| Formula | Symmetry | Case | experiment | Method | Remark | Result |
|---|---|---|---|---|---|---|
| BiAs<sub>3</sub>Se<sub>3</sub>O<sub>4</sub> | Amm2 | - | - | r2SCAN+rVV10 | doubtful: it includes the strain energy of another functional's geometry | formation energy -0.54 eV per atom |
| Ni<sub>3</sub>Pt<sub>4</sub>Cr | C2/m | - | - | r2SCAN+rVV10 | - | density of states within about 0.4 eV of the Fermi level 0.964 states/eV per atom; spin polarisation near the Fermi level -27.81 %; largest spin moment on one atom 2.864 μB |
| Ru<sub>2</sub>LaB<sub>2</sub> (010) | Fddd | 6.8 Å thick | - | HSE03 | - | density of states within about 0.2 eV of the Fermi level 0.546 states/eV per atom |
| Ga8AsSb7 | Amm2 | neutral Sb vacancy (site 2 of 4), 32-atom cell | - | DFT-r2SCAN | - | mean outward shift of the defect site's first shell of neighbours -0.311 Å; largest shift of a host atom 0.894 Å |
| Ge<sub>3</sub>Si<sub>2</sub>C<sub>3</sub> | Fmm2 | Vac<sub>Si</sub><sup>0</sup>, 64-atom supercell, referenced to the pure elements | - | DFT-r2SCAN | - | formation energy 2.93 eV |
| GaPt<sub>2</sub>Mg | I4/mmm | Zn<sub>Mg</sub>, substitution level 1/8 | - | HSEsol | - | density of states within about 0.4 eV of the Fermi level 0.188 states/eV per atom |
| Ti<sub>7</sub>TaSi<sub>7</sub>Ge | Pm | Vac<sub>Si</sub><sup>0</sup> (site 3 of 7), 32 atoms per supercell | - | DFT-PBEsol | - | density of states within about 0.4 eV of the Fermi level 0.661 states/eV per atom |
| Zr<sub>2</sub>O | - | film, in (010) orientation,, approximately 8 Å thick, with Ti on the outermost Zr sites | - | HISS | - | net magnetic moment 0.47 μB per atom |
| ZnO | - | As<sub>Zn</sub>, substitution level 1/24 | - | AM05 | doubtful: it includes the strain energy of another functional's geometry | substitution energy 2.86 eV |
| ScNa₂O₆I | R3̄ | - | - | mTASK | - | calculated widest gap near the Fermi level 3.749 eV; calculated gap between filled and empty levels 3.749 eV |
| Pd<sub>2</sub>Ca<sub>4</sub>N | I4/mmm | - | - | HSE12s | - | density of states within about 0.4 eV of the Fermi level 0.385 states/eV per atom |
| Ni<sub>2</sub>HfSi<sub>2</sub> | I4/mmm | La<sub>Hf</sub>, substitution level 1/5 | - | DFT-r2SCAN | - | substitution energy 0.67 eV |
| Al<sub>2</sub>Ga<sub>3</sub>PAs<sub>4</sub> | Cm | - | - | DFT-r2SCAN | - | hole mass (harmonic mean over directions) 0.230 m_e |
| AgScGe (11-20) | P-6m2 | 4.3 Å thick | - | DFT-HSE06 | doubtful: it includes the strain energy of another functional's geometry | surface energy 1.10 J/m² |
| UO2Br | - | sheet | - | DFT-r2SCAN | - | largest spin moment on one atom 0.863 μB |
| PbSr<sub>2</sub> (010) | Pnma | 10.9 Å thick | - | DFT-PBEsol | doubtful | work function 2.82 eV |
| Mn<sub>2</sub>CrSrF<sub>8</sub> | Cmmm | - | - | r2SCAN+rVV10 | not the ground state | mean electron effective mass 0.58 electron masses |
| Al<sub>3</sub>CuY<sub>2</sub> | P3m1 | - | - | DFT-r2SCAN | - | calculated band gap 0.00 eV |
| Pt9NiSi5 | I-4m2 | neutral Si vacancy (site 1 of 3), 30-atom cell | - | PBEsol+DMFT | - | largest lasting moment of a d shell in the paramagnet 0.051 μB; largest instantaneous moment of a d shell 0.986 μB |
| InCu<sub>4</sub>Gd | F-43m | Hf<sub>Gd</sub>, substitution level 1/4 | - | DFT-PBEsol | doubtful | net spin moment of the cell 21.18 μB; largest spin moment on one atom 6.800 μB |
| ScPdAuZn | F-43m | (110) surface, 9.0 Å film | - | PET-OMAD-S (machine-learned potential) | - | surface energy 1.19 J/m² |
| purple plague (Al<sub>2</sub>Au) | - | Sc<sub>Au</sub>, substitution level 1/16 | - | DFT-r2SCAN | doubtful | substitution energy 2.74 eV |
| GaRh<sub>2</sub>Ir<sub>4</sub>Mo | P4/mmm | - | - | vdW-DF-cx | doubtful: it includes the strain energy of another functional's geometry | energy of mixing from MoRh6Ga and MoIr6Ga in the P4/mmm structure -14.30 meV/atom |
| TaHf<sub>2</sub>Se<sub>4</sub>Te<sub>2</sub> | P3m1 | Vac<sub>Ta</sub><sup>0</sup>, 36 atoms per supercell | - | optB88-vdW | - | density of states within about 0.4 eV of the Fermi level 0.274 states/eV per atom |
| ZnCaBa | P2<sub>1</sub>/m | - | - | PET-OMAD-S (machine-learned potential) | - | volume 36.1 Å³ per atom |
| PbVO3Cl | Pnma | neutral Pb interstitial, 48-atom cell | undoped PbVO3Cl (Pnma): band gap = 2.25 eV (powder, diffuse reflectance) | r2SCAN+rVV10 | - | calculated widest gap near the Fermi level 1.390 eV; calculated gap between filled and empty levels 0.515 eV |
| Hg2AsCl2 | C2/m | - | - | HSEsol | - | calculated widest gap near the Fermi level 2.133 eV; calculated gap between filled and empty levels 2.133 eV |
| ZrHf<sub>4</sub>S<sub>5</sub>Se<sub>5</sub> | P3m1 | I<sub>Se</sub> (site 4 of 5), substitution level 1/15 | - | rVV10 | doubtful | net spin moment of the cell 0.458 μB; largest spin moment on one atom 0.067 μB |
| PdSr<sub>3</sub>Ba (100) | I4mm | 12.1 Å thick | - | r2SCAN+SOC | - | density of states within about 0.2 eV of the Fermi level 0.671 states/eV per atom |
| Ga<sub>5</sub>P<sub>2</sub>As<sub>2</sub>Sb | C2 | - | - | DFT-r2SCAN | - | lattice constant a 12.65 Å; lattice constant b 5.672 Å; lattice constant c 8.949 Å |
| ordered W<sub>0.5</sub>Mo<sub>0.5</sub>S<sub>2</sub> | - | S<sub>W</sub><sup>0</sup> in a sheet, 24 atoms per supercell | - | DFT-HSE06 | - | calculated widest gap near the Fermi level 0.682 eV; calculated gap between filled and empty levels 0.682 eV |
| SiO2 | Pnnm | Ga substituting for Si, 1 in 16 | - | r2SCAN+D3(BJ)-ATM | - | net spin moment of the cell 1 μB; largest spin moment on one atom 0.399 μB |